Calculated properties

## ordered ScSbS1.5Te1.5 (Cm)
LDA results
calculated bandgap energy: 0.85 eV

## CsSnI2Br perovskite (P4/mmm), P4/mmm order
PBEsol results
remark: doubtful: the gap is so narrow that the bands may be crossed or inverted
calculated bandgap energy: 0.08 eV
measured: CsSnI2Br (phase not stated): optical gap = 1.37 eV (Tauc plot)

## sulvanite-type copper tantalum sulfide (P-43m), at the lattice parameters of Cu3TaSe4
PBEsol results
calculated bandgap energy: 1.91 eV
measured: unstrained Cu3TaS4 (P-43m): band gap = 2.83 eV (powder, optical spectroscopy)

## matlockite PbFCl, at a pressure of 2 GPa
PBE0@PBE results
calculated bandgap energy: 5.18 eV
measured: PbFCl (P4/nmm) at ambient pressure: optical gap = 4.59 eV (single crystal, transmission edge)

## ordered Ga0.75Al0.25P0.5As0.5 (P3m1)
r²SCAN results
calculated bandgap energy: 1.35 eV

## hafnium niobium carbide (Hf3Nb2C5) (R-3m)
LDA results
calculated bandgap energy: 0.00 eV

## cubic tungsten(VI) oxide
GW (G0W0 from PBE) results
calculated bandgap energy: 0.89 eV
measured: WO3 (phase not stated): band gap = 2.6 eV (direct)

## SrWO4 (strontium tungstate) (I41/amd), at the lattice parameters of CaWO4
r²SCAN results
calculated bandgap energy: 5.09 eV

## ordered AlSb0.25As0.75 (P-43m), at the lattice parameters of Ga4SbAs3
PBE0 results
calculated bandgap energy: 2.14 eV

## CuPt-ordered GaAlAs2 (R3m), +3% uniaxial strain along [1-100], other dimensions held
PBE results
calculated bandgap energy: 0.39 eV

## intermetallic HfTaW4 (F-43m), at the lattice parameters of HfZrW4
vdW-DF-C09 results
calculated bandgap energy: 0.00 eV

## GaAl3N4 (P-4m2)
HSE06@PBE results
calculated bandgap energy: 4.52 eV
measured: GaAl3N4 (alloy, P63mc): band gap = 5.2 eV (film, doped, 295 K, photoluminescence)

## Mg2CdHg3O6 (R3), +1% biaxial strain in the (0001) plane
PBEsol results
calculated bandgap energy: 0.00 eV

## ordered Zr0.5Ti0.5O2 (I-4m2), +3% isotropic strain within the (001) plane
GW (G0W0 from PBE) results
calculated bandgap energy: 3.44 eV
measured: unstrained Zr0.5Ti0.5O2 (alloy, Pbcn): band gap = 3.65 eV (diffuse reflectance at room temperature)

## GaB5N6 (P-62m)
rev-vdW-DF2 results
calculated bandgap energy: 3.82 eV

## VNbCP (P-6m2)
PBEsol results
calculated bandgap energy: 0.00 eV

## hafnium tin sulfide (HfSnS4), 2D sheet
HSE06 results
calculated bandgap energy: 1.18 eV

## yttrium osmium antimonide (YOs4Sb12) (Im-3)
PBE results
calculated bandgap energy: 0.00 eV

## Ta4Ge3C (P-43m)
LAK results
calculated bandgap energy: 0.00 eV

## titanium palladium silicide (TiPdSi4) (R-3m)
PBEsol results
calculated bandgap energy: 0.00 eV

## wurtzite GaN (P63mc), -1.5% biaxial strain in the (11-20) plane
GW (G0W0 from PBE) results
calculated bandgap energy: 2.82 eV
measured: unstrained GaN (wurtzite, P63mc): band gap = 3.3 eV

## SnPtS2Se2 (C2/m)
LDA results
calculated bandgap energy: 0.25 eV

## platinum nickel silicide (PtNiSi2) (P4mm), uniaxial strain ∥ [100]: +3%
rev-vdW-DF2 results
calculated bandgap energy: 0.00 eV

## titanium molybdenum nitride (Ti2MoN3) (Immm), at a pressure of 12 GPa
PBE+SOC results
calculated bandgap energy: 0.00 eV

## tin phosphide (Sn2P) (I41/amd), +1.5% isotropic strain within the (001) plane
r²SCAN results
calculated bandgap energy: 0.00 eV

## Na2O (disodium oxide) (Pn-3m), at the lattice parameters of Ag2O
HSE06 results
calculated bandgap energy: 1.97 eV

## niobium vanadium oxide (NbV3O8) (Pmmm), +4.5% [100]/[010] shear strain
PBE results
calculated bandgap energy: 0.00 eV

## cubic perovskite cesium tin triiodide
PBE results
calculated bandgap energy: 0.20 eV

## Ga4Al2PAs5 (Cm), -1.5% isotropic strain within the (100) plane
PBE0@PBE results
calculated bandgap energy: 2.50 eV

## ordered Al0.5In0.25Ga0.25Te0.25Se0.75, 2D sheet, +2% in-plane biaxial strain
GLLB-SC results
calculated bandgap energy: 3.10 eV

## CdF2 (cadmium(II) fluoride) (P42/mnm), +2.4% isotropic strain within the (001) plane
r²SCAN results
calculated bandgap energy: 3.58 eV
measured: unstrained CdF2 (cubic fluorite, Fm-3m): band gap = 8.0 eV

## Ca4PSbO (I4mm), +0.8% isotropic strain within the (001) plane
HSE06@PBE results
calculated bandgap energy: 2.03 eV